DFT results

- Ga2PAs [P3m1]: HSE06@PBE calculated band gap 1.8 eV; vs measured: GaP0.5As0.5 (alloy, F-43m): band gap = 2.05 eV
- WS2 [P63/mmc, #194], +1% biaxial strain parallel to (0001): HSE06 hybrid DFT calculated band gap 1.4 eV; vs measured: WS2 (P63/mmc): band gap = 1.3 eV (single crystal, p-type)
- LiSbO2 [P4mm, #99], +0.8% strain applied along the [110] axis: GW (G0W0 from PBE) calculated band gap 2.4 eV
- Mo5As4 [I4/m, #87]: DFT (PBEsol) calculated band gap 0.0 eV
- Pb2HfNbO6 [P4/mmm, #123]: vdW-DF-cx calculated band gap 0.0 eV
- Sb2Te3, sheet: RPBE calculated band gap 0.7 eV
- SnGeS4, sheet, uniaxially strained in-plane by -1%, normal to a shortest lattice vector: HSEsol calculated band gap 1.7 eV
- KVSe2 [C2/c]: DFT (PBE) (remark: doubtful: so small a gap may close between the k-points) calculated band gap 0.1 eV
- TiWO5 [I4mm, #107], under 6 GPa: PW91 calculated band gap 0.9 eV
- CdZnTe2 [P3m1, #156], +1.5% axial strain along [11-20] at fixed cross-section: PBE0@PBE calculated band gap 2.2 eV
- SnSSe [P3m1, #156], +1.2% strain applied along the [1-100] axis: SCAN calculated band gap 0.8 eV; vs measured: SnSSe (alloy, P-3m1): band gap = 1.59 eV (nanostructure, diffuse reflectance)
- NaBO2 [Amm2, #38]: DFT (PBE) calculated band gap 2.6 eV
- Pb2ZrTiO6 [Pmm2, #25]: DFT (PBE) calculated band gap 2.4 eV
- Al2Te3 [R3, #146]: PBEsol+D3(BJ) calculated band gap 0.6 eV; vs measured: Al2Te3 (phase not stated): band gap = 2.4 eV
- low quartz (SiO2), +1.5% biaxial strain in (0001), no Poisson relaxation: DFT (PBE) calculated band gap 5.5 eV; vs measured: unstrained SiO2 (quartz, P3121): band gap = 9.0 eV (approximate)
- TiSeTe [Pm, #6]: PBE+D3(BJ) calculated band gap 0.0 eV